{"compound": "In4SiGe3O14", "space_group": "P1", "method": "PBEsol", "mean atomic volume [A^3/atom]": 13}
{"compound": "RhPtSi", "space_group": "F4̄3m", "method": "LDA", "mean atomic volume [A^3/atom]": 14}
{"compound": "ScRuGa", "space_group": "P6̄2m", "method": "r2SCAN+SOC", "mean atomic volume [A^3/atom]": 16}
{"compound": "ZrTi₃N₄O₂", "space_group": "Amm2", "method": "r2SCAN", "mean atomic volume [A^3/atom]": 15}
{"compound": "WV₃C₄", "space_group": "P6̄m2", "method": "r2SCAN+D3(BJ)-ATM", "mean atomic volume [A^3/atom]": 9}
{"compound": "Mg2Zn3O5", "space_group": "Cm", "method": "PBEsol", "mean atomic volume [A^3/atom]": 12}
{"compound": "Sc₃GaAl₃Ge₂", "space_group": "P6̄2m", "method": "LDA", "mean atomic volume [A^3/atom]": 17}
{"compound": "Cu₂Au₂SnPbO₄", "space_group": "C2", "method": "SevenNet-l3i5 (machine-learned potential)", "mean atomic volume [A^3/atom]": 16}
{"compound": "Sc₂TiNb₃Mo₃Ga₃", "space_group": "Cmm2", "method": "PBEsol", "remark": "doubtful: it relaxed to a cell whose proportions differ from the given one's by over 8%", "mean atomic volume [A^3/atom]": 17}
{"compound": "Ba₂PtH₄", "space_group": "I4/mmm", "method": "B3PW91", "mean atomic volume [A^3/atom]": 18}
{"compound": "GeSi4", "space_group": "R-3m", "method": "PET-OMat-S (machine-learned potential)", "mean atomic volume [A^3/atom]": 21}
{"compound": "Na2Pb2S3", "space_group": "C2/m", "method": "HSE06", "mean atomic volume [A^3/atom]": 29}
{"compound": "Pb₂Sn₂CdTe₅", "space_group": "P3m1", "method": "LDA", "mean atomic volume [A^3/atom]": 32}
{"compound": "MgHg₂S₃", "space_group": "Cc", "method": "PBEsol", "mean atomic volume [A^3/atom]": 24}
{"compound": "V2S3", "space_group": "R-3c", "system": "at 4 GPa", "method": "PET-MAD-S 1.6 (machine-learned potential)", "mean atomic volume [A^3/atom]": 15}
{"compound": "m-hafnium oxide", "method": "WC", "mean atomic volume [A^3/atom]": 11, "observed": "volume 11.53 Å³/atom (diffraction)"}
{"compound": "Ca3BiBrCl2", "space_group": "P4/mmm", "method": "HSE06", "mean atomic volume [A^3/atom]": 32}
{"compound": "PdPt₃", "space_group": "I4/mmm", "method": "r2SCAN+SOC", "mean atomic volume [A^3/atom]": 15}
{"compound": "InSbSe₃", "space_group": "P2₁/m", "method": "rVV10", "mean atomic volume [A^3/atom]": 28}
{"compound": "Ca₃PbS₄", "space_group": "P4/mmm", "method": "PBEsol", "mean atomic volume [A^3/atom]": 23}
{"compound": "Al₄NSb₃", "space_group": "I4̄2m", "system": "+4.5% axial strain in the [110] direction", "method": "HSE03+SOC", "mean atomic volume [A^3/atom]": 23}
{"compound": "Se₂Cl", "space_group": "C2/m", "method": "PET-MAD-S 1.6+D3(BJ) (machine-learned potential)", "mean atomic volume [A^3/atom]": 26}
{"compound": "Ba2Zn2PSbF2", "space_group": "P4mm", "method": "vdW-DF-cx", "mean atomic volume [A^3/atom]": 22}
{"compound": "MgHgO₂", "space_group": "Pmmn", "method": "r2SCAN", "mean atomic volume [A^3/atom]": 12}